Simulation summary

At the GW (G0W0@HSE06) level, 1T-ZrS2 [P-3m1] shows a theoretical band gap of 1.9 eV. Experimentally, it has a band gap of 1.78 eV (single crystal, optical absorption). At the r2SCAN+D3(BJ)-ATM level, Cu2ZnSiS4 [Pmn21] (+0.75% uniaxial strain along [001]) shows a theoretical band gap of 1.8 eV. In the lab, unstrained Cu2ZnSiS4 (orthorhombic, wurtzite-derived, Pmn21) shows a band gap of 2.94 eV. According to hybrid DFT (HSE06), Cs$_{2}$Li$_{4}$Br$_{5}$Cl [I$\bar{4}$2m, #121] (strained +3.6% in shear between [100] and [001]) has a theoretical band gap of 5.9 eV. At the hybrid DFT (HSE06) level, SiC [I2$_{1}$2$_{1}$2$_{1}$, #24] (under biaxial strain of -0.5% in the (001) plane) shows a theoretical band gap of 0.2 eV. As measured, unstrained SiC (α (hexagonal), P63mc) has a band gap of 3.0 eV. According to HSE06+D3(BJ), delta-GaSe [P6$_{3}$mc, #186] (uniaxial strain ε = +1% along [11$\bar{2}$0]) has a theoretical band gap of 1.8 eV. Measurements on GaSe (P63mc) find a band gap of 2.3 eV (film, 3 layers, 77 K, scanning tunnelling spectroscopy). According to MS2, Mo2O3 [R-3c] has a theoretical band gap of 0.0 eV. According to DFT (r2SCAN), Zr2PtPd [Amm2] has a theoretical band gap of 0.0 eV. At the MS0 level, HgSe [Pnma, #62] (under biaxial strain of -1.5% in the (100) plane) shows a theoretical band gap of 0.3 eV. When unstrained HgSe (F-43m) is measured, the band gap is 0.0 eV (zero-gap material).